First-principles data

Calculations on Zn2Mg2SSeTe2 (P-4, #81) with HSE yield a cell volume per atom of 26.7 Å³/atom.

When AgNO3 (Pbca) is measured, the volume is 12.97 Å³/atom (diffraction). Calculations on orthorhombic AgNO$_{3}$ (P2$_{1}$2$_{1}$2) with GGA-PBEsol yield a cell volume per atom of 12.9 Å³/atom.

With SevenNet-0 (machine-learned potential), we obtain for Ag3TeS3F (R3m) (remark: doubtful: it relaxed to a cell whose proportions differ from the given one's by over 8%) a cell volume per atom of 23.8 Å³/atom.

Calculations on tetragonal LaPtAuSi$_{2}$ (P4/nmm) with GGA-PBEsol yield a cell volume per atom of 18.5 Å³/atom.